1. WPN in Pnma: HSE06 hybrid DFT average volume per atom 12 Å3/atom
2. Ag₈InAl₆MoF₃₂ in P1̄, triclinic: r2SCANh average volume per atom 12 Å3/atom
3. sodium ditungstate in Pmma, orthorhombic: r2SCAN meta-GGA average volume per atom 12 Å3/atom; vs experiment: Na2W2O7 (Cmce): volume 14.36 Å³/atom (diffraction)
4. Ni₅O₈ in R3̄m, rhombohedral: r2SCAN+U average volume per atom 10 Å3/atom
5. CaCrTeO₆ in P3̄1c, trigonal: r2SCAN meta-GGA average volume per atom 13 Å3/atom
6. Mn₂AlB in Cmcm, orthorhombic: r2SCAN meta-GGA average volume per atom 11 Å3/atom
7. Al₁₅CrN₁₆ in P3m1, trigonal: r2SCAN meta-GGA average volume per atom 10 Å3/atom
8. BiSe2 in C2/m, no spin: rev-vdW-DF2 average volume per atom 28 Å3/atom